Simulation summary

We ran DFT (r2SCAN) on Co3Bi2S2 (C2/m) and found that its net spin moment is 0.20 μB/atom.
When Bi2FeAlO6 (C2/m) is calculated with PBE+U (remark: doubtful: the result may owe much to the strain of another method's geometry), the net spin moment is 0.50 μB/atom.
When Ta5Cr3Al2C6 (P3m1) ((0001)-plane biaxial strain: +1.5%) is calculated with DFT (PBE) (remark: doubtful), the net spin moment is 0.32 μB/atom.
When Fe6CoNi (P4/mmm) (constrained to the Fe6PtNi lattice) is calculated with DFT (PBE), the net spin moment is 2.30 μB/atom.
We ran DFT (LDA) on PdNi (P-6m2) ((10-10)-plane biaxial strain: +0.75%) and found that its net spin moment is 0.52 μB/atom.
When Ba2FeNbO6 (P4/mmm) (at 7.5 GPa) is calculated with HSE03, the net spin moment is 0.50 μB/atom.
We ran TPSS on GdNi5 (P6/mmm) (-1.5% strain applied along the [11-20] axis) and found that its net spin moment is 1.41 μB/atom. Measurements on unstrained GdNi5 (CaCu5 type, P6/mmm) find a saturation moment per atom of 1.02 μB (1.4 K).
When BaSrLaRuO6 (R3) is calculated with DFT (PBE), the net spin moment is 0.30 μB/atom.
When shandite Co3Sn2S2 (spin-polarized, FM) is calculated with vdW-DF-cx (remark: doubtful: the smearing may have much effect on the result), the net spin moment is 0.09 μB/atom. Experimentally, Co3Sn2S2 (R-3m) has a net moment of 0.129 μB/atom (roughly, at 2 K, by SQUID magnetometry, on a single crystal).
We ran optB88-vdW on VWMo2S8 (P-6m2) and found that its net spin moment is 0.06 μB/atom.
When TlPbCr2F9 (C2/c) is calculated with DFT (r2SCAN), the net spin moment is 0.00 μB/atom.
We ran DFT (PBE) on HfZrCo6B (P4mm) (ε_biax = -3.6% in the (100) plane, all other strains zero) and found that its net spin moment is 0.28 μB/atom.
When SmSbTe (P4/nmm) (on the lattice of LaSbTe) is calculated with WC, the net spin moment is 1.81 μB/atom.
When hexagonal GdH3O3 (ε_biax = +1% in the (0001) plane, all other strains zero) is calculated with DFT (PBE), the net spin moment is 1.00 μB/atom. Experimentally, unstrained GdH3O3 (P63/m) has a saturation moment per atom of 0.9986 μB (powder, in a saturating field, 2 K, SQUID magnetisation).
We ran DFT (PBEsol) on EuSrNF (R3m) and found that its net spin moment is 1.74 μB/atom.
We ran DFT (r2SCAN) on SrMnOTe (Cmcm) and found that its net spin moment is 0.97 μB/atom.
We ran DFT (PBE) on AgFeHf2O6 (R3) and found that its net spin moment is 0.50 μB/atom.
We ran DFT (LDA) on L12 Pt3Fe (remark: not the ground state) and found that its net spin moment is 1.01 μB/atom. Experiment gives Pt3Fe (disordered, Fm-3m) a saturation moment per atom of 1 μB (disordered by plastic deformation, 24.9 at.% Fe).
We ran DFT (r2SCAN) on HgMnV3O10 (C2/m) and found that its net spin moment is 0.20 μB/atom.
We ran mBJ on CaZnMnO4 (I4mm) and found that its net spin moment is 0.00 μB/atom.
When Co2Pd (P-3m1) ((0001)-plane biaxial strain: -1%) is calculated with LDA (VWN), the net spin moment is 1.21 μB/atom.
We ran PBE+U on VNb2O7 (Cm) and found that its net spin moment is 0.10 μB/atom.
When L10 FeNi (P4/mmm) is calculated with DFT (PBEsol), the net spin moment is 1.58 μB/atom. Measurements on Fe0.5Ni0.5 (alloy, Fm-3m) find a saturation moment per atom of 1.65 μB (magnetisation).
We ran PBE+D3(BJ) on ZrVS4 (P-3m1) and found that its net spin moment is 0.17 μB/atom.